First-principles data

Sr5BaSi2O10 (No. 42) ((001) plane strained biaxially by -3.6%) was studied in GW (G0W0@r²SCAN), where its calculated bandgap equals 5.72 eV.

In experiments on CaO (Fm-3m), the band gap is 7.09 eV (rock-salt). Within r²SCAN+D4, rock-salt calcium oxide is found to have a calculated bandgap of 4.20 eV.

ScBiS3 (No. 11) was studied in HSE, where its calculated bandgap equals 2.30 eV.

Within r²SCAN, Si2GeAl (Cm) is found to have a calculated bandgap of 0.00 eV.

Within WC, Cu2ScLa (No. 123) (in the LaScZn2 lattice) is found to have a calculated bandgap of 0.00 eV.

Within DSH, KMg2BO3Br2 (R32) is found to have a calculated bandgap of 8.12 eV.

Within HSE, Zn3CdMg2S6 (No. 156) is found to have a calculated bandgap of 1.71 eV.

Ge4I3Br5 (Cm) was studied in r²SCAN+rVV10, where its calculated bandgap equals 2.26 eV.

Experimentally, HfO2 (monoclinic, P21/c) at ambient pressure has a band gap of 5.54 eV (single crystal, optical measurement quoted from earlier work). Within RS-DDH, monoclinic HfO2 (P21/c) (at 2 GPa) is found to have a calculated bandgap of 6.14 eV.

ordered CuGa0.5In1.5 (No. 115) was studied in HSE, where its calculated bandgap equals 0.00 eV.

Zn3HgPb2O6 (No. 156) was studied in HSE, where its calculated bandgap equals 0.89 eV.

gadolinium scandate (No. 62) was studied in HSE, where its calculated bandgap equals 6.13 eV.

RbCsBr2F2 (No. 107) was studied in HSE, where its calculated bandgap equals 3.81 eV.

ZnC4H4S4 (C2) was studied in r²SCAN, where its calculated bandgap equals 2.55 eV.

AlZn3Ni4 (No. 139) (in the Pt4Zn3Al lattice) was studied in GGA-PBEsol, where its calculated bandgap equals 0.00 eV.

barium hexafluoronickelate(IV) (No. 166) (uniaxially strained by +2% along [1-100]) was studied in r²SCAN, where its calculated bandgap equals 2.18 eV.